cubic AlN in F-43m, no. 216, sheared by +1.2% between the [001] and [110] axes by HSE06 -> computed smallest valence-to-conduction band gap at the same k-point 5.523 eV, E(ε) − E(0) 0.909 meV/atom, τ 2.333 GPa; vs expt.: AlN (F-43m): smallest direct gap = 5.93 eV (film, spectroscopic ellipsometry)
rhombohedral RbNbO3 in R3m, no. 160, same cell size and shape as KNbO3 by HSE06 -> computed smallest valence-to-conduction band gap at the same k-point 4.678 eV
layered hexagonal MgMoN2, +2% strain along [0001], no Poisson relaxation by HSE06 -> computed smallest valence-to-conduction band gap at the same k-point 2.466 eV
wurtzite CdS, under 6 GPa by PBEsol -> computed smallest valence-to-conduction band gap at the same k-point 1.215 eV; vs expt.: CdS (P63mc) at ambient pressure: band gap = 2.4 eV (295 K)
trigonal Hf2SnS6 in P-3m1, no. 164, under 0.5 GPa by HSE06+D3 -> computed smallest valence-to-conduction band gap at the same k-point 2.591 eV
tetragonal Sn2HfO4 in P42/mbc, no. 135 by PBEsol -> computed smallest valence-to-conduction band gap at the same k-point 1.820 eV
tetragonal AgInGeSe4 in I-4, no. 82, +1.5% strain along [001], no Poisson relaxation by HSE06 -> computed smallest valence-to-conduction band gap at the same k-point 1.880 eV, E(ε) − E(0) 0.804 meV/atom, applied uniaxial stress (σ > 0 for tension) 0.640 GPa
tetragonal Cs2PoI6 in I4/m, no. 87, biaxial ε∥ = +4.5%, (001) plane by HSE06 -> computed smallest valence-to-conduction band gap at the same k-point 2.308 eV
rhombohedral MgAl2GeO6 in R3, no. 146, same cell size and shape as MgAl2SnO6 by HSE06 -> computed smallest valence-to-conduction band gap at the same k-point 5.628 eV
tetragonal KMgBi in P4/nmm, no. 129 by r2SCAN -> computed smallest valence-to-conduction band gap at the same k-point 0.971 eV; vs expt.: band gap = 0.02 eV (single crystal, 5.2 K, scanning tunnelling spectroscopy)
Pb2HfTiO6 in Imm2, at 12 GPa by HISS+SOC -> computed smallest valence-to-conduction band gap at the same k-point 3.588 eV
orthorhombic GeSiO4 in Cmmm, no. 65 by PBEsol -> computed smallest valence-to-conduction band gap at the same k-point 3.048 eV
pyrite-type CdO2, biaxial ε∥ = -1.2%, (110) plane by r²SCANh+SOC -> computed smallest valence-to-conduction band gap at the same k-point 2.885 eV, E(ε) − E(0) 1.916 meV/atom, avg. in-plane stress (+ = tension) -2.054 GPa
triclinic Hf2SnS5Te in P1, no. 1 by HISS+SOC -> computed smallest valence-to-conduction band gap at the same k-point 1.688 eV
rhombohedral Ag3AuO2 in R-3m, no. 166 by HSEsol -> computed smallest valence-to-conduction band gap at the same k-point 1.532 eV
trigonal GaAlBAs3 in P3m1, no. 156 by r²SCAN0 -> computed smallest valence-to-conduction band gap at the same k-point 1.878 eV
trigonal Cs2NaRhCl6 in P-3m1, no. 164 by LDA -> computed smallest valence-to-conduction band gap at the same k-point 1.629 eV
ScGa2N3 in Imm2 by DSH -> computed smallest valence-to-conduction band gap at the same k-point 4.187 eV
monoclinic BaCaSn2Te4 in P2/m, no. 10 by HISS+SOC -> computed smallest valence-to-conduction band gap at the same k-point 1.487 eV
monoclinic Zn2Ge2P3Sb in C2, no. 5 by LDA -> computed smallest valence-to-conduction band gap at the same k-point 0.549 eV
tetragonal AgZnPO4 in I-4, no. 82, biaxial ε∥ = -0.8%, (001) plane by revM06 -> computed smallest valence-to-conduction band gap at the same k-point 6.382 eV, E(ε) − E(0) 0.327 meV/atom, avg. in-plane stress (+ = tension) -0.406 GPa
CdZn3Te4 in R3m by LDA -> computed smallest valence-to-conduction band gap at the same k-point 0.965 eV
tetragonal AgGaSnSe4 in I-4, no. 82 by HISS -> computed smallest valence-to-conduction band gap at the same k-point 2.228 eV
rhombohedral Na2LaO6I in R-3, no. 148 by DD-PBE0 -> computed smallest valence-to-conduction band gap at the same k-point 6.009 eV
As2SnSe5 in P1 by HSE06+D3(BJ) -> computed smallest valence-to-conduction band gap at the same k-point 1.878 eV
monoclinic TiGeO4 in C2/m, no. 12 by DD-r²SCANH -> computed smallest valence-to-conduction band gap at the same k-point 5.579 eV
β-cristobalite-type GeO2 in I-42d, no. 122, +3% biaxial strain parallel to (001), zero out-of-plane strain by GW (G₀W₀@r²SCAN) -> computed smallest valence-to-conduction band gap at the same k-point 7.043 eV; vs expt.: unstrained GeO2 (rutile, P42/mnm): band gap = 4.6 eV
rhombohedral Cd2Mg5Te7 in R3m, no. 160 by Hartree-Fock -> computed smallest valence-to-conduction band gap at the same k-point 8.297 eV
rhombohedral AlGaSnI6 in R3, no. 146, +1% strain along [1-100], no Poisson relaxation by HSE06+D3(BJ) -> computed smallest valence-to-conduction band gap at the same k-point 2.829 eV, E(ε) − E(0) 0.323 meV/atom, applied uniaxial stress (σ > 0 for tension) 0.262 GPa
monoclinic AlBiO3 in C2/m, no. 12, +2% biaxial strain parallel to (001), zero out-of-plane strain by HSE06 -> computed smallest valence-to-conduction band gap at the same k-point 4.442 eV, E(ε) − E(0) 7.371 meV/atom, avg. in-plane stress (+ = tension) 4.617 GPa
monoclinic SnHfS2Se2 in C2, no. 5 by HSE06 -> computed smallest valence-to-conduction band gap at the same k-point 1.404 eV
HgAlSbTe in R3m by evGW0@r²SCAN -> computed smallest valence-to-conduction band gap at the same k-point 1.022 eV